Computed values

[r2SCAN] Sc2Zr2BiSb [I4mm], lattice fixed to that of Sc2Ti2BiSb: density of states within about 0.2 eV of the Fermi level = 0.877 states/eV per atom
[DD-r2SCANH] Na2CdTiO4 [I-4]: theoretical band gap = 5.92 eV
[PBEsol] Na2LiAs [P6_3/mmc]: mean electron mass = 0.09 m_e
[PBEsol] Ba2CuAl2 [R-3m]: volume = 31.6 Å³/atom
[r2SCAN] BaZnTe2O7 [Ama2], -3% biaxial strain parallel to (001), zero out-of-plane strain (remark: without LO-TO splitting): top optical phonon = 825 cm-1
[r2SCAN] ScAgCuSn [F-43m]: volume = 17.9 Å³/atom
[MS1] LaAuOSe [P4/nmm]: volume = 19.6 Å³/atom
[HSE06] Sn2F3Cl [Cmcm]: theoretical band gap = 3.86 eV
[rVV10] VSe2 (vanadium(IV) selenide) [P6_3/mmc], lattice fixed to that of VS2: net moment = 0.26 μB/atom
[PBEsol] AlN (aluminium nitride) [P4_2/mnm], (110)-plane biaxial strain: +1%: theoretical smallest direct gap = 3.663 eV; vs experiment: AlN (F-43m): smallest direct gap = 5.93 eV (film, spectroscopic ellipsometry)
[HSE06] L12 Pt3In [Pm-3m], +1.6% biaxial strain in the (111) plane: volume = 16.3 Å³/atom; vs experiment: unstrained Pt3In (Pm-3m): volume = 15.86 Å³/atom (diffraction)
[PET-OMat-S (machine-learned potential)] Ba2GaAl [R3m], (0001)-plane biaxial strain: +1.5%: volume = 42.0 Å³/atom
[HISS] ZnSnBi2 [I-42d], -1.5% uniaxial strain along [001]: energy relative to the unstrained cell = 1.034 meV/atom, uniaxial stress, positive in tension = -0.632 GPa
[r2SCAN] Ba4ZnCd3Sn4 [Imm2]: energy of formation = -0.65 eV/atom
[PET-OMat-S (machine-learned potential)] Ta2Au [Fmmm], lattice fixed to that of Ta2Pd: lowest optical phonon at the zone centre (negative if imaginary) = 63.32 cm⁻¹
[r2SCAN] GeSn5C2 [Pmm2]: energy of formation = 0.61 eV/atom